First-principles data

DFT-LDA predicts that Mg2GeZnS4 in P4mm (+3% shear strain between [100] and [001]) (remark: doubtful: the cells may differ in a second way, such as a distortion that only some of them made, so their differences needn't come from the stated change) has a density of electronic states g(E) within roughly 0.2 eV on either side of the Fermi level of 0.049 states/eV per atom and an E<sub>strain</sub> of 2.121 meV per atom.
DFT (PBE) gives TiVO4 in I-4m2 a density of electronic states g(E) within roughly 0.2 eV on either side of the Fermi level of 0.549 states/eV per atom, a spin polarization near the Fermi level of 95.43 % and a maximum site-projected spin moment of 0.977 Bohr magnetons.
BLYP predicts that CuAl2-type NiZr<sub>2</sub> (+0.8% biaxial strain in the (001) plane) has a density of electronic states g(E) within roughly 0.2 eV on either side of the Fermi level of 1.189 states/eV per atom, an E<sub>strain</sub> of 1.352 meV per atom and a mean biaxial stress (tension positive) of 1.275 GPa.
revPBE predicts that BiFeO3 in R3c (remark: not the ground state) has a density of electronic states g(E) within roughly 0.2 eV on either side of the Fermi level of 0.577 states/eV per atom, a spin polarization near the Fermi level of -48.60 % and a maximum site-projected spin moment of 3.043 Bohr magnetons. In experiments on it, the ordered moment is 3.9 μB (for Fe, give or take 0.2, including the spin that spreads onto neighbouring oxygen, at 5 K, by inelastic neutron scattering, on a single crystal).